{"compound": "Na₂LiIrCl₆", "space_group": "#146", "system": "neutral H interstitial (Hᵢ), simulation box of 40 atoms", "method": "HSEsol", "computed largest eigenvalue gap in the neighborhood of the Fermi level [eV]": 1.893, "computed HOMO-LUMO energy gap ΔEHL [eV]": 1.735, "cell spin magnetic moment [μ_B]": 1, "largest on-site spin moment [μ_B]": 0.619}
{"compound": "SrVP₂O₈", "space_group": "#12", "system": "Se atom occupying an O lattice site (Se_O) (site 2 of 3), 1 in every 24 substituted", "method": "r2SCAN0", "remark": "doubtful", "computed largest eigenvalue gap in the neighborhood of the Fermi level [eV]": 2.583}
{"compound": "LiH₂N", "system": "Ni atom occupying a Li lattice site (Ni_Li) in a sheet, x_Ni = 12.5%", "method": "LDA", "remark": "doubtful: the cells may differ in a second way, such as a distortion that only some of them made, so their differences needn't come from the stated change", "computed largest eigenvalue gap in the neighborhood of the Fermi level [eV]": 0.832, "computed HOMO-LUMO energy gap ΔEHL [eV]": 0.541}
{"compound": "BaSrTl2I6", "space_group": "R3", "system": "neutral Ba-on-Tl antisite (site 2 of 2), 30-atom cell", "method": "SCAN0", "computed largest eigenvalue gap in the neighborhood of the Fermi level [eV]": 3.317, "computed HOMO-LUMO energy gap ΔEHL [eV]": 1.782, "cell spin magnetic moment [μ_B]": 1, "largest on-site spin moment [μ_B]": 0.167}
{"compound": "double perovskite Sr₂AlNbO₆", "system": "Bi atom occupying a Nb lattice site (Bi_Nb), 1 in every 4 substituted", "method": "DD-RSH-CAM", "computed largest eigenvalue gap in the neighborhood of the Fermi level [eV]": 5.220, "computed HOMO-LUMO energy gap ΔEHL [eV]": 5.220}
{"compound": "ScAgCr2O8", "space_group": "I-4m2", "system": "W substituting for Cr (site 2 of 2), 1 in 6", "method": "HSE06", "computed largest eigenvalue gap in the neighborhood of the Fermi level [eV]": 1.527, "computed HOMO-LUMO energy gap ΔEHL [eV]": 1.527}
{"compound": "ordered W₀.₂₅Mo₀.₇₅S₀.₂₅Se₁.₇₅", "space_group": "#156", "system": "neutral Se interstitial (Seᵢ), simulation box of 36 atoms", "method": "rVV10", "computed largest eigenvalue gap in the neighborhood of the Fermi level [eV]": 0.222, "computed HOMO-LUMO energy gap ΔEHL [eV]": 0.222}
{"compound": "KAuCl₄", "space_group": "#14", "method": "HSE06@PBE", "remark": "doubtful", "computed largest eigenvalue gap in the neighborhood of the Fermi level [eV]": 2.749}
{"compound": "trirutile MgBi₂O₆", "system": "Au atom occupying a Bi lattice site (Au_Bi), 1 in every 8 substituted", "method": "HSE06", "computed largest eigenvalue gap in the neighborhood of the Fermi level [eV]": 1.496, "computed HOMO-LUMO energy gap ΔEHL [eV]": 1.496, "lab value": "undoped MgBi2O6 (P42/mnm): band gap 1.8 eV (powder, optical band gap)"}
{"compound": "ordered In₀.₄Al₀.₆N", "space_group": "#119", "system": "P atom occupying a N lattice site (P_N) (site 3 of 3), 1 in every 25 substituted", "method": "HSE06", "computed largest eigenvalue gap in the neighborhood of the Fermi level [eV]": 2.150, "computed HOMO-LUMO energy gap ΔEHL [eV]": 2.150}
{"compound": "wurtzite AlN", "space_group": "#186", "method": "M06-SX", "computed largest eigenvalue gap in the neighborhood of the Fermi level [eV]": 6.037, "computed HOMO-LUMO energy gap ΔEHL [eV]": 6.037, "lab value": "band gap 6.2 eV (2H, 300 K)"}
{"compound": "MgZn₆Se₅Te₂", "space_group": "#160", "system": "neutral Se-site vacancy (V_Se) (site 3 of 5), simulation box of 42 atoms", "method": "r2SCAN0", "computed largest eigenvalue gap in the neighborhood of the Fermi level [eV]": 2.111, "computed HOMO-LUMO energy gap ΔEHL [eV]": 2.111}
{"compound": "RbScTl2I6", "space_group": "R3", "system": "neutral Sc-on-Tl antisite (site 2 of 2), 30-atom cell", "method": "LAK", "computed largest eigenvalue gap in the neighborhood of the Fermi level [eV]": 1.974, "computed HOMO-LUMO energy gap ΔEHL [eV]": 0.000}
{"compound": "MnBiVO₅", "space_group": "#2", "method": "EV93", "computed largest eigenvalue gap in the neighborhood of the Fermi level [eV]": 1.702, "computed HOMO-LUMO energy gap ΔEHL [eV]": 1.702, "lab value": "band gap 1.8 eV (powder, diffuse reflectance)"}
{"compound": "KMnF₄", "space_group": "#14", "method": "HISS", "computed largest eigenvalue gap in the neighborhood of the Fermi level [eV]": 4.978, "computed HOMO-LUMO energy gap ΔEHL [eV]": 4.978, "largest on-site spin moment [μ_B]": 3.462, "lab value": "ordered moment 3.06 μB (for Mn, low temperature, neutron diffraction)"}
{"compound": "Na₂PbI₄", "space_group": "#65", "system": "Sn atom occupying a Pb lattice site (Sn_Pb), x_Sn = 25%", "method": "GW (G₀W₀@r2SCAN)", "computed largest eigenvalue gap in the neighborhood of the Fermi level [eV]": 3.676, "computed HOMO-LUMO energy gap ΔEHL [eV]": 3.676}